## Pb3O4 (No. 55), substitutional Br on the O site (BrO) (3-fold site), site fraction 1/16
r²SCAN+rVV10 results
calculated maximum bandgap in the neighbourhood of the Fermi energy: 0.875 eV
calculated ε(lowest unoccupied) − ε(highest occupied): 0.000 eV
measured: Pb3O4 (P42/mbc): band gap 2.1 eV (n-type)

## ordered Ge1.5Si1.5N4 (No. 174), neutral interstitial F (F_i), 28 atoms per supercell
HSE06 results
remark: doubtful: the run may have ended in a false, metastable or unconverged electronic or spin state
calculated maximum bandgap in the neighbourhood of the Fermi energy: 4.761 eV
calculated ε(lowest unoccupied) − ε(highest occupied): 0.000 eV
total magnetic moment per cell: 0.000 μB
maximum atom-resolved spin moment: 0.000 μB

## MgAl2O4 (No. 63)
B1WC results
calculated maximum bandgap in the neighbourhood of the Fermi energy: 6.874 eV
calculated ε(lowest unoccupied) − ε(highest occupied): 6.874 eV

## NaAsS2 (No. 9)
HSE06 results
calculated maximum bandgap in the neighbourhood of the Fermi energy: 2.346 eV
calculated ε(lowest unoccupied) − ε(highest occupied): 2.346 eV
measured: NaAsS2 (P21/c): band gap 2.23 eV

## Ga4TeS3 (Cm)
GAM results
calculated maximum bandgap in the neighbourhood of the Fermi energy: 1.435 eV
calculated ε(lowest unoccupied) − ε(highest occupied): 1.435 eV

## Sr2OTe (No. 63), substitutional Sb on the Te site (SbTe), site fraction 1/8
HISS results
remark: doubtful
calculated maximum bandgap in the neighbourhood of the Fermi energy: 1.173 eV

## Ca2GeO4 (No. 70), substitutional Ga on the Ge site (GaGe), site fraction 1/6
AM05 results
calculated maximum bandgap in the neighbourhood of the Fermi energy: 3.660 eV
calculated ε(lowest unoccupied) − ε(highest occupied): 0.000 eV

## CuC2N3 (Cmcm), Fe substituting for Cu, 1 in 6
GW (G₀W₀@r²SCAN) results
calculated maximum bandgap in the neighbourhood of the Fermi energy: 1.148 eV
calculated ε(lowest unoccupied) − ε(highest occupied): 0.837 eV